Calculated properties

When TlY2AsSe2 (space group R-3m) is calculated with HSE06, the calculated least direct gap is 1.89 eV.
When LiHfSe2 (space group P3m1, No. 156) is calculated with r²SCAN, the formation energy is -1.45 eV per atom.
When K3NiOTe (space group P21, No. 4) is calculated with r²SCAN, the volume is 30.2 Å³ per atom.
When Cs3MnCl5 (space group P63/mcm, No. 193) is calculated with r2SCAN+rVV10, the volume is 31.4 Å³ per atom.
When Na2Ba2SnO5 (space group P4/mmm, No. 123) is calculated with HSE06, the calculated band gap is 3.34 eV.
Experiment gives In0.75Ga0.25P (P63mc) a band gap of 1.6 eV (nanostructure, 10 K, photoluminescence assigned to band-to-band emission). We ran HSE06 on ordered In0.75Ga0.25P (space group P-43m, No. 215) and found that its calculated least direct gap is 1.58 eV.
We ran GGA-PBE on Li7SbS2 (space group I41md, No. 109) and found that its volume is 16.6 Å³ per atom.
We ran r2SCAN+rVV10 on Ti2AsSe2 (space group R-3m, No. 166) and found that its density is 5.43 g/cm³, its cohesive energy is 4.85 eV/atom and its states at Fermi level is 0.497 per eV per atom.
When NaHfI5 (space group Cmmm, No. 65) is calculated with r²SCAN, the magnetic moment is 0.00 μB per atom.
We ran r2SCAN+rVV10 on PdPoF4 (space group I4/mcm, No. 140) (no spin) and found that its density is 7.16 g/cm³, its cohesive energy is 3.22 eV/atom and its states at Fermi level is 0.887 per eV per atom.
When TiCuGe (space group P63/mmc, No. 194) is calculated with r²SCAN, the volume is 14.2 Å³ per atom.
When PtSb2 (space group Pnnm, No. 58) is calculated with r²SCAN, the magnetic moment is 0.00 μB per atom.